alpha-quartz GeO2 in P3221 / rigid-ion Morse (force field) / mean atomic volume: 16.6 Å^3/atom; vs expt.: volume 13.53 Å³/atom (diffraction)